Ga$_{2}$AlAs$_{2}$Sb in I-4m2, tetragonal ((001) in-plane biaxial strain of +1%, no out-of-plane cell relaxation) was studied in GGA-PBE, where its strain-induced change in total energy equals 1.971 meV atom⁻¹ and its average in-plane stress (σ$_{xx}$ + σ$_{yy}$)/2 (tensile > 0) equals 1.272 GPa. Within PBE+D3(BJ), CdTe$_{5}$ in Pmna, orthorhombic (under uniaxial strain of +1% in the [010] direction) is found to have a maximum first-shell bond length around cadmium of 3.089 Å and an avg. transverse strain ε$_{T}$ of -0.329 %. In experiments on unstrained Lu2O3 (Ia-3), the band gap is 5.5 eV. A-type Lu$_{2}$O$_{3}$ (-1.5% biaxial strain parallel to (0001)) was studied in HSE06@PBE, where its computed band gap equals 5.89 eV. Within GGA-PBEsol, NaMnO$_{2}$ in P2/c, monoclinic ((010) in-plane biaxial strain of -2.4%, no out-of-plane cell relaxation) (remark: doubtful) is found to have a hole effective mass (harmonic mean over directions) of 0.801 m_e. PrAu2Cd in Fm-3m (+1.5% biaxial strain in the (001) plane) was studied in GGA-PBEsol (remark: not the ground state), where its mass density equals 12.51 g/cm³, its mean distance to the closest neighbouring atom equals 3.034 Å, its smallest first-neighbour distance of gold equals 3.034 Å, its maximum first-shell bond length around gold equals 3.034 Å and its ε$_{⊥}$ (normal to the (001) plane) equals -2.060 %. Within GGA-PBE, ordered Si$_{0.5}$Ge$_{0.5}$ in P3m1, trigonal (under uniaxial strain of +1.2% in the [11-20] direction) is found to have an average volume per atom of 22.3 Å³/atom. Within PET-OMat-S (machine-learned potential), Mn$_{3}$Ni$_{9}$Ga$_{4}$ in P4/mmm, tetragonal is found to have an average volume per atom of 11.9 Å³/atom. InGa$_{5}$P$_{3}$As$_{3}$ in Cm, monoclinic (-0.75% biaxial strain parallel to (001)) was studied in GFN1-xTB (tight binding), where its strain-induced change in total energy equals 0.957 meV atom⁻¹ and its average in-plane stress (σ$_{xx}$ + σ$_{yy}$)/2 (tensile > 0) equals -0.883 GPa. TaReS$_{2}$Se$_{2}$ in P3m1, trigonal was studied in rev-vdW-DF2, where its average volume per atom equals 19.7 Å³/atom. Within GGA-PBEsol, 4H-GeC in P63mc (started as P63mc (form 2)) is found to have a B$_{0}$ of 186 GPa. Within GGA-PBE, LaFeAl$_{2}$O$_{6}$ in P4/mmm, tetragonal is found to have a largest local spin magnetic moment μ$_{spin}$ of 3.810 Bohr magnetons. In the lab, ZrOS (P213) shows a volume of 15.40 Å³/atom (diffraction). Within r²SCAN, tetragonal ZrOS is found to have an average volume per atom of 13.8 Å³/atom. Experiment gives Pt3Sn (Pm-3m) a melting point of 1365 °C (incongruent). Within GGA-PBEsol, L12 Pt$_{3}$Sn in Pm-3m, cubic is found to have an electronic density of states near the Fermi level (within about 0.2 eV) of 0.295 states/eV per atom, a mean carrier speed at the Fermi energy of 3.118 10⁵ m/s and a melting point of 1472 K. Experimentally, unstrained AlNbO4 (C2/m) has a static permittivity of 12 (ceramic, microwave frequency). Within GGA-PBEsol, AlNbO$_{4}$ in Pbcn, orthorhombic (+2.4% biaxial strain parallel to (001)) is found to have a static dielectric constant κ of 90.8. Within GGA-PBE, Al$_{3}$As$_{2}$Sb in P3m1, trigonal (remark: doubtful) is found to have a static dielectric constant κ of 12.7. PdPtSbPb in P3m1, trigonal was studied in revTPSS (remark: doubtful: it includes the strain energy of another functional's geometry), where its formation energy equals -0.30 eV atom⁻¹.